compound  space group  measured  theory  mean atomic volume [Å³/atom]
La5Si3  I4/mcm  volume 28.05 Å³/atom (diffraction)  AM05  27
CaAl4O7  C2/c  volume 12.32 Å³/atom (diffraction)  LAK  13
KI  Fm-3m  volume 43.78 Å³/atom (diffraction)  revPBE+D3  44
Y5Si3  P6_3/mcm  -  rVV10  25